DFT results

Within MS-PBEl, CdCl6CsSc (11-20) (space group P312, no. 149) (13.3 Å thick) (remark: doubtful: it includes the strain energy of another functional's geometry) is found to have a surface energy of 0.11 J/m².

Within B1WC, a neutral native K interstitial (K_i) in AlKS2 (space group C2, no. 5) (32 atoms per supercell) is found to have a calculated widest gap near the Fermi level of 3.502 eV and a largest spin moment on one atom of 0.010 μB.

V substituting for Mg in chalcopyrite MgSiAs2 (space group I-42d) (1 in 10) was studied in PBEsol+SOC, where its calculated widest gap near the Fermi level equals 0.411 eV and its calculated gap between filled and empty levels equals 0.000 eV. As measured, undoped MgSiAs2 (I-42d) has a band gap of 1.83 eV.

Within DFT (r2SCAN), a Ru atom occupying a Si lattice site (Ru_Si) in CdI2-type S2Si (space group P-3m1, no. 164) (1-in-9 replacement) is found to have a net spin moment of the cell of 2 μB and a largest spin moment on one atom of 1.158 μB.

Within DFT (r2SCAN), a neutral Pb-on-Mg antisite (site 3 of 3) in Mg3Pb4S3Se4 (space group R3m) (42-atom cell) is found to have a calculated widest gap near the Fermi level of 0.699 eV and a calculated gap between filled and empty levels of 0.699 eV.

Within DFT (r2SCAN), Mg5Cu4Zn (space group P4/mmm) is found to have a formation energy of -0.07 eV per atom.

Within AM05, neutral H in an interstitial position (H_i) in CoLaNi (space group P-6m2, no. 187) (24 atoms per supercell) is found to have a density of states within about 0.4 eV of the Fermi level of 1.207 states/eV per atom.

An O atom occupying a Cl lattice site (O_Cl) in Br2ClHK4 (space group P2/m, no. 10) (1-in-4 replacement) was studied in r2SCAN+D4 (remark: doubtful: differences from other cells or methods may come from unequal k-meshes, smearings or other settings), where its largest spin moment on one atom equals 0.967 μB.